Calculated properties

4H-ZnS (P6₃mc, no. 186) (+1.5% equibiaxial strain in (0001)) was studied in PET-MAD-S 1.6 (machine-learned potential), where its volume equals 20.0 Å³ per atom. In experiments on unstrained ZnS (4-layer polytype, P63mc), the volume is 19.81 Å³/atom (diffraction).
m-LaNbO₄ (-1.5% equibiaxial strain in (001)) was studied in CHGNet 0.3.0 (machine-learned potential), where its volume equals 14.2 Å³ per atom. Experiment gives unstrained LaNbO4 (C2/c) a volume of 13.85 Å³/atom (diffraction).
BaIrO3 (Pm-3m) was studied in PBEsol, where its volume equals 12.9 Å³ per atom. As measured, it has a volume of 13.79 Å³/atom (diffraction).
Within PET-MAD-S 1.6 (machine-learned potential), tetragonal WSi₂ (I4/mmm, no. 139) is found to have a volume of 13.3 Å³ per atom. When it is measured, the volume is 13.48 Å³/atom (diffraction).
Within revPBE, Ga₃B₂P₃Sb₂ (R3m, no. 160) (under 4 GPa) is found to have a volume of 19.7 Å³ per atom.
ordered Hf₀.₆Zr₀.₄N (R3̄m, no. 166) (uniaxially strained by +1.5% along [010]) was studied in LDA, where its volume equals 11.5 Å³ per atom.
Within revPBE, Rb4PCl (P-6m2) (at 1 GPa) is found to have a volume of 37.4 Å³ per atom.
Within PBE+D3(BJ), Sb₄OSe₄Te (Cm, no. 8) is found to have a volume of 26.4 Å³ per atom.
Y4GaSb (R-3m) was studied in PET-MAD-S 1.6 (machine-learned potential), where its volume equals 30.1 Å³ per atom.
Within LDA, Hf₃NbC₄ (Pm3̄m, no. 221) (under 8 GPa) is found to have a volume of 11.3 Å³ per atom.
ordered W₀.₅Mo₀.₅O₃ (Amm2, no. 38) was studied in PET-MAD-S 1.6 (machine-learned potential), where its volume equals 14.1 Å³ per atom.
Within PBE+D3(BJ), Mo2Se3Te (P3m1) (P3m1 order with 15% unlike pairs) is found to have a volume of 20.8 Å³ per atom.
LiNiO₆Cl (P312, no. 149) was studied in RPBE, where its volume equals 10.5 Å³ per atom.
Within CHGNet 0.3.0 (machine-learned potential), MgCdGa₂Al₂O₈ (Imm2, no. 44) is found to have a volume of 10.9 Å³ per atom.
Li2PbGeS4 (C2/m) was studied in PBEsol, where its volume equals 18.9 Å³ per atom.
Within PBEsol, rutile MoO₂ (P4₂/mnm, no. 136) is found to have a volume of 11.2 Å³ per atom. As measured, it has a volume of 11.02 Å³/atom (diffraction).
Within optB88-vdW, I-AuBr is found to have a volume of 29.0 Å³ per atom. Experiment gives AuBr (I41/amd) a volume of 27.85 Å³/atom (diffraction).
Ba2OsAlSe6 (Fm-3m) was studied in PBEsol, where its volume equals 24.5 Å³ per atom.
Within r²SCAN+rVV10, MgSnO₂ (P4mm, no. 99) (under 2 GPa) is found to have a volume of 16.0 Å³ per atom.
Within PBE, SiO2 (I-4) is found to have a volume of 16.4 Å³ per atom. In the lab, SiO2 (P3221) shows a volume of 13.03 Å³/atom (diffraction).
Within LDA, Zr₂HfTiO₈ (P1, no. 1) (+1% equibiaxial strain in (100)) is found to have a volume of 11.0 Å³ per atom.
Al₆NP₃Sb₂ (P3m1, no. 156) (under 4.5 GPa) was studied in r2SCAN, where its volume equals 20.3 Å³ per atom.
SnGe₃Se₂Te₂ (C2/m, no. 12) was studied in PET-OMAD-S (machine-learned potential), where its volume equals 24.8 Å³ per atom.
Ru₂Al₉ (P2₁/c, no. 14) was studied in PBE, where its volume equals 16.5 Å³ per atom.
Ba₂Hf₂O₅S (Pmmm, no. 47) was studied in PBE, where its volume equals 16.7 Å³ per atom.
TiWO₅ (I4mm, no. 107) (under 8 GPa) was studied in PET-OMAD-S (machine-learned potential), where its volume equals 16.3 Å³ per atom.
Within PBE+D3(BJ), PtTa₂P₃F₃ (Cm, no. 8) is found to have a volume of 16.1 Å³ per atom.
RuSi₂ (Fm3̄m, no. 225) was studied in PET-OMat-S (machine-learned potential), where its volume equals 15.3 Å³ per atom.
Within PBE+D3(BJ), Sn₂S₂SeTe (P3m1, no. 156) is found to have a volume of 25.0 Å³ per atom.
ordered TiSi₀.₅Ge₀.₅ (P6̄m2, no. 187) was studied in PBEsol, where its volume equals 16.9 Å³ per atom.
Within MACE-MPA-0+D3(BJ) (machine-learned potential), Cs₂NaAuCl₆ (I4/mmm, no. 139) (+2.4% equibiaxial strain in (110)) is found to have a volume of 31.4 Å³ per atom.
YSc6N7 (C2/m) (+2% biaxial strain in the (010) plane) was studied in MACE-MPA-0+D3(BJ) (machine-learned potential), where its volume equals 12.1 Å³ per atom.